Calculated properties

SnCdGe₂O₇ (space group C2, No. 5) (uniaxial strain ε = +2% along [100]) was studied in r2SCAN, where its lattice parameter a equals 7.051 Å, its b equals 8.614 Å, its c-axis lattice parameter equals 4.832 Å, its mass per unit volume equals 5.655 g/cc, its nearest-neighbor distance averaged over all atoms equals 1.817 Å and its shortest bond length from O to its first coordination sphere equals 1.738 Å.
Within PBEsol, Fe₂BaS₃ (space group Cmcm, No. 63) is found to have a lattice parameter a of 8.591 Å, a b of 10.38 Å, a c-axis lattice parameter of 5.108 Å, a mass per unit volume of 5.034 g/cc and a nearest-neighbor distance averaged over all atoms of 2.312 Å. In experiments on it, a = 8.784, b = 11.219, c = 5.286 Å (diffraction, on the paper's own axes).
Within PBE, W₂CuLi₂O₈ (space group P1̄, No. 2) (uniaxial strain ε = -1.5% along [100]) is found to have a lattice parameter a of 5.015 Å, a b of 5.490 Å, a c-axis lattice parameter of 5.988 Å, a mass per unit volume of 6.573 g/cc, a nearest-neighbor distance averaged over all atoms of 1.889 Å and a shortest bond length from Li to its first coordination sphere of 2.024 Å. In experiments on W2CuLi2O8 (P-1), a = 4.962, b = 5.492, c = 5.884 Å (powder XRD, on the paper's own axes).
Within PBEsol, Zn₄CuAs₃ (space group P6̄m2, No. 187) is found to have a lattice parameter a of 4.407 Å, a c-axis lattice parameter of 8.316 Å, a mass per unit volume of 6.529 g/cc and a nearest-neighbor distance averaged over all atoms of 2.583 Å.
Within PBE, WMoB4 (space group P-6m2) is found to have a lattice parameter a of 3.021 Å, a c-axis lattice parameter of 14.01 Å, a mass per unit volume of 9.687 g/cc and a nearest-neighbor distance averaged over all atoms of 1.941 Å.
Within PBE, Cr₂YLaO₆ (space group R3, No. 146) (uniaxial strain ε = +2% along [0001]) is found to have a lattice parameter a of 5.493 Å, a c-axis lattice parameter of 13.37 Å, a mass per unit volume of 6.100 g/cc, a nearest-neighbor distance averaged over all atoms of 2.049 Å, a shortest bond length from Cr to its first coordination sphere of 1.977 Å and a maximum first-shell bond length around chromium of 2.005 Å.
Within PBE+U, K2MgFeF6 (space group Cmmm) is found to have a lattice parameter a of 5.772 Å, a b of 5.859 Å and a c-axis lattice parameter of 8.283 Å.
Ti₂Zr (space group P6/mmm, No. 191) (+1% (0001) biaxial strain) was studied in PBEsol, where its lattice parameter a equals 4.701 Å, its c-axis lattice parameter equals 2.953 Å, its mass per unit volume equals 5.494 g/cc, its nearest-neighbor distance averaged over all atoms equals 2.794 Å, its shortest bond length from Ti to its first coordination sphere equals 2.714 Å and its maximum first-shell bond length around titanium equals 3.090 Å.
Ga₃B₃N₄P₂ (space group P3m1, No. 156) was studied in rev-vdW-DF2, where its lattice parameter a equals 2.819 Å, its c-axis lattice parameter equals 20.79 Å, its mass per unit volume equals 4.174 g/cc and its nearest-neighbor distance averaged over all atoms equals 1.879 Å.
Within PBEsol, SnPbSSe (space group R3m, No. 160) (+2% (0001) biaxial strain) is found to have a lattice parameter a of 4.265 Å, a c-axis lattice parameter of 20.04 Å, a mass per unit volume of 6.894 g/cc, a nearest-neighbor distance averaged over all atoms of 2.941 Å, a shortest bond length from Pb to its first coordination sphere of 2.968 Å and a maximum first-shell bond length around lead of 3.047 Å.
Within PBEsol, SnGaScMgN₄ (space group Pm, No. 6) (+2.4% (100) biaxial strain) is found to have a lattice parameter a of 5.218 Å, a b of 3.450 Å, a c-axis lattice parameter of 6.045 Å, a mass per unit volume of 4.787 g/cc, a nearest-neighbor distance averaged over all atoms of 2.027 Å and a shortest bond length from N to its first coordination sphere of 1.938 Å.
SnHfO₄ (space group Cmmm, No. 65) was studied in PBEsol, where its lattice parameter a equals 6.774 Å, its b equals 6.825 Å, its c-axis lattice parameter equals 3.195 Å, its mass per unit volume equals 8.122 g/cc, its nearest-neighbor distance averaged over all atoms equals 2.073 Å and its shortest bond length from O to its first coordination sphere equals 2.068 Å.